Task: estimate the PBEsol result for PbZnO2 (P4/nmm) (+3% biaxial strain in the (001) plane).
Answer: strain along the (001) plane normal -3.083 %

Task: estimate the PBEsol result for Na2Mn3VO8 (R-3m, no. 166) (under 2 GPa).
Answer: length of lattice vector a 5.906 angstrom, c lattice constant 14.64 angstrom, density 4.391 g/cm3, average distance from each atom to its closest neighbor 1.962 angstrom, minimum first-shell distance around V 1.965 angstrom and longest V–neighbour distance in the first coordination sphere 1.965 angstrom

Q: What does LDA give for Au3Bi3In2Sn (P3m1)?
A: The mean atomic volume is 25.5 Å^3/atom.

Task: estimate the r2SCAN result for InLiO (C2/m) (at 4 GPa).
Answer: mean atomic volume 15.3 Å^3/atom

Q: What does PBEsol give for TaHfCN (P3m1)?
A: The mean atomic volume is 11.5 Å^3/atom.

Q: What does PW91 give for ZrSi2O6 (C222, no. 21) (keeping the GeSi2O6 lattice)?
A: The directional harmonic mean hole mass ⟨1/mh*⟩⁻¹ is 2.622 m_0.

Task: estimate the PBEsol result for MgGdIr4 (F-43m).
Answer: formation enthalpy -0.50 eV per atom

Task: estimate the PBE+D3 result for SbAlPAs (P3m1, no. 156) (remark: doubtful: the cell is unstable against strain in DFT).
Answer: C11 99.65 GPa, C12 34.79 GPa, C13 11.76 GPa, C33 35.75 GPa and C44 -17.04 GPa

Task: estimate the PBEsol result for Cu2InAlO4 (C2/m, no. 12).
Answer: minimum first-shell distance around Al 1.908 angstrom and longest Al–neighbour distance in the first coordination sphere 1.973 angstrom

Experiment gives TaNi2 (I4/mmm) at ambient pressure a volume of 13.23 Å³/atom (diffraction).
Q: What does PBEsol give for TaNi2 (I4/mmm, no. 139) (under 10 GPa)?
A: The mean atomic volume is 12.3 Å^3/atom.

Task: estimate the PBE result for HfZrTi2S8 (Pm, no. 6).
Answer: mean atomic volume 19.2 Å^3/atom

Q: What does GLLB-SC give for Sn4S5Se3 (P3m1)?
A: The electron effective mass is 0.35 m_0.

As measured, NbS2 (phase not stated) has a formation enthalpy of -356 kJ/mol, or -1.23 eV/atom (298.15 K).
Q: What does PBE+D3(BJ) give for NbS2 (P-3m1, no. 164)?
A: The formation enthalpy is -1.14 eV per atom.

Q: What does LDA give for an isolated sheet of BiSbSTe2 (remark: doubtful)?
A: The valence band maximum below the vacuum level is 6.17 eV.

Q: What does PBE+D3(BJ) give for ScNbP2I2 (P2/m, no. 10)?
A: The mean atomic volume is 24.1 Å^3/atom.

Q: What does SevenNet-l3i5 (machine-learned potential) give for BaSrRu2O6 (P4/mmm, no. 123) (-1.5% (001) biaxial strain)?
A: The strain energy per atom is 5.009 meV/atom and the average in-plane stress (tensile positive) is -4.133 GPa.